With rVV10, we obtain for CO₂ (carbon dioxide) in No. 136 (remark: without LO-TO splitting) a highest zone-center phonon frequency of 2274 cm⁻¹. Experiment gives CO2 (alpha-CO2 (cubic), Pa-3) a highest zone-centre phonon of 2344 cm⁻¹ (film, 65 K, infrared transmission spectroscopy). Calculations on KSbI4 in C2/m with HSE06+D3(BJ) yield a volume of 40.1 Å³ per atom. Calculations on La₂SnI₂ in No. 166 with rVV10 (remark: doubtful: the gap is so narrow that the bands may be inverted) yield a mean electron effective mass of 0.31 electron masses. With HSE06, we obtain for TiSnPtTe₆ in No. 8 (-3.6% biaxial strain in the (010) plane, other dimensions held) a density of states within about 0.2 eV of the Fermi level of 0.070 states/eV per atom. Calculations on Be3CdHg3S7 in R3m (-1% uniaxial strain along [0001]) with PBEsol yield a theoretical band gap of 0.35 eV. With HSEsol+SOC, we obtain for B8 aluminum arsenide (-1% uniaxial strain along [0001]) a density of states within about 0.2 eV of the Fermi level of 0.126 states/eV per atom, an energy relative to the unstrained cell of 0.551 meV/atom and a uniaxial stress, positive in tension of -1.282 GPa. With HSE06, we obtain for ZrCrAl₆ in No. 123 (remark: doubtful: it includes the strain energy of another functional's geometry) a formation energy of -0.33 eV per atom. Calculations on HfZr₂TiO₈ in No. 21 (+3% biaxial strain in the (010) plane) with GW (G0W0@r2SCAN) yield a theoretical smallest direct gap of 4.534 eV. With revPBE0, we obtain for BrI in Cmcm (-1% biaxial strain in the (001) plane) a theoretical band gap of 3.00 eV. With r2SCAN, we obtain for Fe₄Co₃Pt in No. 139 a density of states within about 0.2 eV of the Fermi level of 0.558 states/eV per atom, a spin polarisation near the Fermi level of -55.74 % and a largest spin moment on one atom of 2.993 μB. With r2SCAN, we obtain for Al₆N₄PAs in No. 156 a formation energy of -0.99 eV per atom. With PBEsol, we obtain for W₃MoSi₂ in No. 42 (-1% uniaxial strain along [100]) a volume of 14.3 Å³ per atom. With PET-OMat-S (machine-learned potential), we obtain for MnPtNiGa in F-43m (at 4 GPa) a volume of 13.4 Å³ per atom. Calculations on Au₂CuIn₄ in No. 12 (at 1 GPa) with vdW-DF2 yield a density of states within about 0.2 eV of the Fermi level of 0.387 states/eV per atom. With r2SCAN, we obtain for Ti2NbMn3 in P4/mmm (-2.25% uniaxial strain along [001]) a lattice constant a of 3.015 Å, a lattice constant c of 8.761 Å, a density of 7.370 g/cm³, a mean distance to the nearest neighbour of 2.579 Å, a shortest distance from Nb to its first shell of neighbours of 2.593 Å and a longest distance from Nb to its first shell of neighbours of 2.593 Å. Calculations on Hf₂ZrSnS₈ in No. 1 (Cm order) with HSE06+D3(BJ) yield a theoretical band gap of 1.44 eV. With SevenNet-l3i5 (machine-learned potential), we obtain for Hg₆S₂SeTe₃ in No. 156 a volume of 32.7 Å³ per atom. With r2SCAN, we obtain for B₇PAs₂Sb₄ in No. 160 a volume of 16.0 Å³ per atom. Calculations on Si₂CN₄ in No. 41 (-0.5% uniaxial strain along [010]) with PBEsol yield a theoretical band gap of 4.28 eV. Calculations on Sr₂Pt₃AuPb₄ in No. 115 with r2SCAN yield a formation energy of -0.55 eV per atom. Calculations on Hf3Si5Ge in C2 with HSE12 yield a theoretical band gap of 0.00 eV. Calculations on C₁₇H₁₀N₅O₈Se₄ in No. 2 (on the lattice of C17H10N5O8S4) with HSE06+D3(BJ) (remark: doubtful: the cell isn't fully relaxed) yield a theoretical smallest direct gap of 1.318 eV and a hole mass (harmonic mean over directions) of 2.353 m_e. Calculations on CsRbK2Sr4Bi4 in I4mm (+1.6% biaxial strain in the (001) plane) with r2SCAN yield a lattice constant a of 8.246 Å, a lattice constant c of 17.18 Å, a density of 4.217 g/cm³, a mean distance to the nearest neighbour of 3.473 Å, a shortest distance from K to its first shell of neighbours of 3.619 Å and a longest distance from K to its first shell of neighbours of 3.619 Å. Calculations on Rb2SI4 in I4/mmm (on the lattice of Rb2SBr4) with TASK yield a hole mass (harmonic mean over directions) of 0.639 m_e. Calculations on Na₂HF in No. 123 with PBEsol yield a formation energy of -1.46 eV per atom. Calculations on V₂Al in No. 63 with r2SCAN yield a lowest optical phonon at the zone centre (negative if imaginary) of 164.9 cm⁻¹. With HSE03+SOC, we obtain for NbW₃Ni₄Ge₄ in No. 6 (+0.75% biaxial strain in the (001) plane) a density of states within about 0.4 eV of the Fermi level of 0.326 states/eV per atom. With PBEsol, we obtain for PbMgZn₂Te₄ in No. 156 a hole mass (harmonic mean over directions) of 0.532 m_e and a median energy of the optical transitions of 3.749 eV. With r2SCAN, we obtain for CaTi2O4-type magnesium aluminate (+3.6% biaxial strain in the (001) plane) a lattice constant a of 2.870 Å, a lattice constant b of 9.488 Å, a lattice constant c of 9.205 Å, a density of 3.769 g/cm³, a mean distance to the nearest neighbour of 1.913 Å and a shortest distance from Al to its first shell of neighbours of 1.834 Å. In experiments on MgAl2O4 (Cmcm), a = 2.798, b = 9.253, c = 9.446 Å (single crystal, single-crystal X-ray diffraction, on the paper's own axes). In experiments on unstrained MgAl2O4 (spinel, Fd-3m), the density is 3.55 g/cm³ (given as specific gravity). With LDA, we obtain for L12 FePd₃ a density of states within about 0.2 eV of the Fermi level of 1.134 states/eV per atom, a spin polarisation near the Fermi level of -55.88 % and a largest spin moment on one atom of 3.123 μB. Experiment gives FePd3 (Pm-3m) an ordered moment of 3.1 μB (ordered, for Fe). With HSE06, we obtain for TaWHf₂C₄ in No. 12 a formation energy of -0.71 eV per atom. With r2SCAN, we obtain for HfTiSn₄Al₆ in No. 121 a density of states within about 0.4 eV of the Fermi level of 0.359 states/eV per atom.